Calculated properties

As measured, Bi4Te3 (R-3m) has a highest zone-centre phonon of 132.2 cm⁻¹ (film, 50 nm, Raman). PET-OMAD-S (machine-learned potential) predicts that pilsenite (Bi4Te3) (R-3m) (remark: without LO-TO splitting) has a highest zone-center phonon frequency of 129 cm-1.

HSE12s gives Cd5ZnSSe5 (R3, #146) (+1% biaxial strain parallel to (0001)) a calculated band gap of 1.84 eV.

AM05 predicts that ordered CsAgSe0.5Te0.5 (P-6m2, #187) has a volume of 33.9 Å³/atom.

In experiments on unstrained Fe3Si (Fm-3m), the volume is 11.24 Å³/atom (diffraction). r2SCAN meta-GGA predicts that gupeiite (Fe3Si) (-0.8% strain applied along the [001] axis) has a volume of 11.1 Å³/atom.

DFT (PBEsol) predicts that In2B3P5 (Imm2, #44) (keeping the Ga2B3P5 lattice) has a calculated band gap of 0.00 eV.

HSE06 hybrid DFT gives Al5NAs4 (R3m, #160) a mean electron effective mass of 0.15 m_e.

SCAN0 gives SrAuO2 (C2/m, #12) a calculated smallest direct gap of 4.039 eV.

HSE06 hybrid DFT predicts that ordered Hf0.5Zr0.5B2 (Immm, #71) has a density of states within about 0.2 eV of the Fermi level of 0.089 states/eV per atom.

DFT (PBEsol) gives ScGa2N3 (Imm2) a lowest optical phonon at the zone centre (negative if imaginary) of 162.1 cm⁻¹, a mean electronic relative permittivity of 6.420 and a long-wavelength refractive index (mean over directions) of 2.534.

r2SCAN meta-GGA gives MgZr2O5 (Cmcm, #63) a volume of 13.5 Å³/atom.

MACE-MPA-0 (machine-learned potential) predicts that RuPdGaAl (F-43m, #216) has a volume of 13.9 Å³/atom.

HSE06 hybrid DFT gives ordered K0.25Rb0.75AgSe (I4mm, #107) ([001]–[110] shear strain: +5.4%) a calculated band gap of 1.38 eV.

RPA@r²SCAN gives PtRhB2 (F222) (remark: doubtful: the cell and its end members may not have kept one structure) an energy of mixing from PtB and RhB in the I4/mmm structure of 12.09 meV/atom.

As measured, CaCO3 (Ama2) has a volume of 12.51 Å³/atom (293 K, diffraction). DFT-LDA predicts that vaterite CaCO3 (Ama2 model) has a volume of 11.4 Å³/atom.

sX-LDA gives stannite Ag2CdSnS4 (keeping the Ag2ZnSnS4 lattice) a calculated smallest direct gap of 1.201 eV.

optPBE-vdW predicts that SrPt2ZnGa (I-4m2, #119) has a formation energy of -0.79 eV/atom.

DD-r²SCANH gives K3VSe4 (I-43m) (on the lattice of Tl3VSe4) a calculated band gap of 2.67 eV.

r2SCAN meta-GGA predicts that ordered BeS0.5Se0.5 (P-4m2, #115) (uniaxial ε_[110] = +1.6%, ε_⊥ = 0) has a mean distance to the nearest neighbour of 2.167 Å, a shortest distance from Be to its first shell of neighbours of 2.148 Å and a longest distance from Be to its first shell of neighbours of 2.225 Å.

GW (G₀W₀@PBE) predicts that SiSn (P63mc) has a calculated smallest direct gap of 0.592 eV.

r2SCAN meta-GGA gives ordered Ga0.5Al0.5P0.5Sb0.5 (P3m1, #156) a formation energy of -0.38 eV/atom.

r2SCAN meta-GGA gives YScAl2N4 (C2/m, #12) (remark: without LO-TO splitting) a highest zone-center phonon frequency of 688 cm-1.

DFT (PBEsol) predicts that TiIrSi2 (Pmc2_1, #26) (remark: without LO-TO splitting) has a highest zone-center phonon frequency of 476 cm-1.

r2SCAN meta-GGA gives W2IrPt (I4/mmm, #139) a resistivity from phonons at 300 K (in the basal plane) of 13.74 μΩ cm, a resistivity from phonons at 300 K (along c) of 26.41 μΩ cm, an electron-phonon coupling constant λ of 0.814 and an electrons' mean free path at 300 K of 7.744 nm.

In experiments on unstrained BaO2 (I4/mmm), the volume is 16.33 Å³/atom (diffraction). r2SCAN meta-GGA predicts that CaC2-type BaO2 (+1.5% strain applied along the [110] axis) has a volume of 16.7 Å³/atom.